DFT results

trigonal dimolybdenum carbide [P-3m1] by SG4 → density of states within about 0.2 eV of the Fermi level 0.473 states/eV per atom, mean Fermi velocity 6.392 10⁵ m/s, Drude plasma energy (mean over directions) 6.580 eV, Drude plasma energy (in the basal plane) 6.045 eV, Drude plasma energy (along c) 7.536 eV, resistivity times mean free path, ρλ (mean over directions) 7.741 10⁻¹⁶ Ω m²
monoclinic Rb₂SrCd₂O₄ [C2/m] by MACE-MPA-0+D3(BJ) (machine-learned potential) → lowest optical phonon at the zone centre (negative if imaginary) 64.63 cm⁻¹
triclinic Y₄Se₅S [P-1] by SCAN+rVV10 → formation energy -2.18 eV per atom
triclinic MgBeSn₂P₂As₂ [P1] by r2SCAN → lattice constant a 5.708 Å, lattice constant b 5.713 Å, lattice constant c 7.021 Å, density 4.257 g/cm³, mean distance to the nearest neighbour 2.352 Å, mean distance from Sn to its 4 nearest neighbours 2.578 Å
orthorhombic aluminum niobate [Pnc2] by revPBE0 → calculated band gap 5.56 eV
Hf2GaSb3 [P-4m2] by r2SCAN → density 9.906 g/cm³, mean distance to the nearest neighbour 2.899 Å, lattice constant a 3.912 Å, lattice constant c 8.677 Å, mean distance from the Hf site to its 9 nearest neighbours 2.989 Å [experiment: a = 3.898, c = 8.627 Å (X-ray powder diffraction)]
hexagonal TiCu₂Al [P6₃/mmc] by PBEsol+DMFT → calculated band gap 0.00 eV
tetragonal CaLiIn₅ [P4/mmm] by PET-MAD-S 1.6 (machine-learned potential) (remark: without LO-TO splitting) → highest zone-center phonon frequency 361 cm⁻¹
Rh2ZnIn [P4/mmm], +2% biaxial strain in the (110) plane, other dimensions held by HISS → calculated band gap 0.00 eV
tetragonal magnesium indium telluride [I4/m] by M08-HX → calculated band gap 3.63 eV
monoclinic CdZn₃S₃Te [Cm] by revPBE0 → calculated band gap 1.92 eV
tetragonal ZrCo₂Sb₂ [I4/mmm] by HSE06 → volume 17.8 Å³ per atom
tetragonal TiAuZn [P4mm] by PBEsol → formation energy -0.30 eV per atom
tetragonal TaTiZnGa [I-4m2] by rev-vdW-DF2 → formation energy -0.22 eV per atom
CsCl-type RhIn [Pm-3m], -2% biaxial strain in the (001) plane by r²SCAN+rVV10 → volume 16.4 Å³ per atom [experiment: unstrained RhIn (Pm-3m): volume = 16.32 Å³/atom (diffraction)]
tetragonal HfTiMoAu [P4mm] by HSE06 (remark: doubtful) → density of states within about 0.2 eV of the Fermi level 0.608 states/eV per atom